DFT (PBE) run on WTiO₅ (space group Pmc2₁) finished: formation enthalpy = -2.44 eV atom⁻¹
PBE+D3(BJ) run on Nb₂O₃Se (space group P3m1), +1.5% (0001) biaxial strain finished: atomic volume = 14.5 A^3/atom
DFT-LDA run on LuMo6S8 (space group R-3), +2.4% biaxial strain in the (0001) plane (remark: doubtful) finished: density of states within about 0.4 eV of the Fermi energy = 0.281 states/eV per atom
GW (G₀W₀@PBE) run on PdK₂C₂ (space group P3̄m1) finished: calculated band-gap energy = 1.92 eV; vs experiment: optical gap 2.55 eV (at the absorption edge's inflection point, at an unstated temperature, by diffuse reflectance, on a powder)
SevenNet-0 (machine-learned potential) run on gallium niobate (space group Pmc2₁), sheared by +2.25% between the [100] and [010] axes finished: strain energy per atom = 1.006 meV atom⁻¹, tangential stress = 0.833 GPa
r2SCAN+D3(BJ) run on moschelite (HgI) (space group I4/mmm) (remark: without LO-TO splitting) finished: highest phonon wavenumber at q = 0 (without LO–TO splitting) = 185 cm^-1; vs experiment: highest zone-centre phonon 194 cm⁻¹ (Raman and infrared spectroscopy)
DFT (PBEsol) run on MoAs (space group P63/mmc) finished: atomic volume = 15.9 A^3/atom
DFT (PBE) run on barium iron niobate (space group P4/mmm) (remark: not the ground state) finished: magnetization M = 0.43 μB per atom
DFT (PBE) run on Al₈Ni₄Co₃Rh (space group P4/mmm), sheared by +2.25% between the [110] and [001] axes finished: density of states within about 0.4 eV of the Fermi energy = 0.506 states/eV per atom
DFT (PBEsol) run on gold(I) bromide, isolated sheet finished: ionization energy = 5.23 eV
r2SCAN meta-GGA run on calcium fluoride (space group Pmc2₁) (remark: doubtful: it includes the strain energy of another functional's geometry) finished: formation enthalpy = -4.04 eV atom⁻¹; vs experiment: CaF2 (Fm-3m): formation enthalpy -1228 kJ/mol (298 K)
PET-OMat-S (machine-learned potential) run on MnMoO₄ (space group Cmmm) finished: atomic volume = 11.5 A^3/atom; vs experiment: MnMoO4 (C2/m): volume 14.23 Å³/atom (diffraction)
GW (G₀W₀@LDA) run on t-hafnium oxide, ε_biax = +3% in the (001) plane, all other strains zero finished: calculated band-gap energy = 6.08 eV; vs experiment: unstrained HfO2 (phase not stated): band gap 5.5 eV
DFT (PBEsol) run on MgLa₃ (space group Pm3̄m) finished: atomic volume = 31.7 A^3/atom
revTPSS run on TaW7 (space group P2/m), -2.25% uniaxial strain along [001] finished: density of states within about 0.2 eV of the Fermi energy = 0.394 states/eV per atom
rigid-ion Morse (force field) run on Ti₂CaBaO₆ (space group R3m) (remark: doubtful) finished: Hill-averaged shear modulus G_H = 95.53 GPa, Hill-averaged Young's modulus = 241.0 GPa, elastic tensor component C11 = 251.4 GPa, elastic tensor component C12 = 126.8 GPa, elastic tensor component C44 = 127.2 GPa, ν (Hill average) = 0.261
r2SCAN meta-GGA run on SnGe (space group P6₃mc) finished: atomic volume = 28.7 A^3/atom
LAK run on tin monoxide (space group Pmn2₁), -3% (010) biaxial strain finished: hole effective mass (harmonic mean over directions) = 0.969 m_0
PBE+D3(BJ) run on WMoS3Te (space group P3m1), +1% biaxial strain in the (0001) plane finished: atomic volume = 19.2 A^3/atom
SCAN run on Si₇C₄Ge₃ (space group R3m), under an applied pressure of 0.5 GPa finished: density of states within about 0.4 eV of the Fermi energy = 0.239 states/eV per atom
WC run on Sn4GePb7 (space group Cm) finished: calculated band-gap energy = 0.00 eV
DFT-LDA run on PtMnSb (space group P4/nmm) finished: magnetization M = 1.24 μB per atom; vs experiment: PtMnSb (F-43m): saturation moment per atom 1.32 μB (ground state)
DFT-LDA run on GeSiCSn (space group R3m) finished: atomic volume = 17.7 A^3/atom
DFT (PBEsol) run on Al₃GaSb₄ (space group Amm2) finished: formation enthalpy = -0.11 eV atom⁻¹